According to DFT (r2SCAN), Ca$_{2}$Fe$_{3}$O$_{8}$ [P$\bar{1}$, no. 2] has a volume of 12 Å³ per atom. According to r2SCAN+U, cobalt(III) fluoride [Ccce, no. 68] has a volume of 13 Å³ per atom. Experimentally, CoF3 (R-3c) has a volume of 12.09 Å³/atom (diffraction). According to DFT (r2SCAN), Li$_{4}$Cu$_{3}$S$_{4}$ [P3m1, no. 156] has a volume of 17 Å³ per atom. At the DFT (r2SCAN) level, NbTcS2Br2 [Imm2] shows a volume of 21 Å³ per atom. According to r2SCAN+rVV10, calcium chloride hydroxide [P6$_{3}$mc, no. 186] has a volume of 16 Å³ per atom. According to DFT (r2SCAN), VFe$_{2}$B$_{2}$ [Pmm2, no. 25] has a volume of 9 Å³ per atom. According to DFT (r2SCAN), BaSrPdF$_{6}$ [Aea2, no. 41] has a volume of 17 Å³ per atom. At the r2SCAN+U level, KCr$_{2}$F$_{7}$ [Imma, no. 74] shows a volume of 14 Å³ per atom.